Simulation summary

| compound | symmetry | system | functional | calculated band gap [eV] | observed |
|---|---|---|---|---|---|
| Ag5As | R32 | +1.6% biaxial strain in the (0001) plane | r²SCAN | 0.00 | - |
| CdI2-type hafnium disulfide | - | +2.4% biaxial strain in the (0001) plane | HSE06@PBE | 1.91 | unstrained HfS2 (P-3m1): band gap 1.96 eV (indirect) |
| tetragonal rutile vanadium dioxide | - | +1% uniaxial strain along [100] | GGA-PBEsol | 0.00 | unstrained VO2 (phase not stated): band gap 0.67 eV (semiconducting state, below transition) |
| Mg2PCl | R3m | - | GW (G₀W₀@PBEsol) | 1.16 | - |
| barium strontium lead oxide (BaSrPb2O6) | P4/mmm, No. 123 | - | HSE03 | 0.00 | - |
| β-lithium nitride | - | +1.5% biaxial strain in the (10-10) plane | HSE06@PBE | 2.27 | unstrained Li3N (P6/mmm): band gap 2.2 eV (300 K) |
| intermetallic NiFe | Pm-3m, No. 221 | - | r2SCAN+rVV10 | 0.00 | - |
| barium titanium zirconium oxide (Ba2TiZrO6) | P4/mmm, No. 123 | at 12 GPa | AM05 | 1.99 | Ba2TiZrO6 (alloy, Pm-3m) at ambient pressure: band gap 3.3 eV (diffuse reflectance) |
| GeSn3O4 | - | two-dimensional structure | HSE06@PBE | 3.72 | - |
| intermetallic Ag3Al | Fm-3m, No. 225 | - | PBE+SOC | 0.00 | - |
| ZrSnS2Se2 | P3m1 | - | r2SCAN+D3(BJ) | 0.87 | - |
| 4H diamond (carbon) | - | - | r²SCAN | 4.77 | C (phase not stated): band gap 5.33 eV (insulating carbon (diamond)) |
| Ge2SbScTe5 | P3m1, No. 156 | +2% uniaxial strain along [1-100], other dimensions held | DFT-LDA | 0.39 | - |
| B20 RuGe | P2_13, No. 198 | +1% biaxial strain in the (111) plane | mBJ | 0.15 | unstrained RuGe (B20 cubic, P213): band gap 0.15 eV (ceramic, electrical resistivity) |
| cotunnite (lead chloride) | - | +4.5% biaxial strain in the (001) plane | GLLB-SC | 6.12 | PbCl2 (Pnma): band gap 4.86 eV (probably a direct gap, at an unstated temperature, from optical spectra, on microcrystals embedded in NaCl) |
| Mo2Se3Te | P3m1, No. 156 | P3m1 order with 24% unlike pairs | HSE06@PBE | 1.13 | Mo2Se3Te (alloy, P63/mmc): optical gap 1.42 eV (1 layer, photoluminescence peak) |
| K4I3Cl | Pm-3m, No. 221 | - | GGA-PBE | 4.06 | - |
| hafnium ruthenium iridium oxide (HfRu2IrO8) | Pmmm, No. 47 | +3% biaxial strain in the (100) plane | GGA-PBEsol | 0.00 | - |
| Pb4Te3Se | P-43m, No. 215 | - | HSE06+D3(BJ) | 0.72 | - |
| fluorite cadmium fluoride | Fm-3m, No. 225 | +2.4% biaxial strain in the (111) plane | HSE06@PBE | 4.87 | unstrained CdF2 (Fm-3m): band gap 8.0 eV (approximate value) |
| scandium indium nitride (ScInN2) | Pm, No. 6 | +3% uniaxial strain along [100] | AM05 | 1.34 | - |
| magnesium zinc oxide (Mg3Zn5O8) | C2, No. 5 | - | HSE06@PBE | 3.41 | - |
| Al3P2As | P3m1 | -1.6% biaxial strain in the (0001) plane | HSE06@PBE | 1.85 | - |
| EuGe2-type calcium disilicide | - | - | RPBE | 0.00 | CaSi2 (6-layer polytype, R-3m): band gap 0 eV (metallic, no gap) |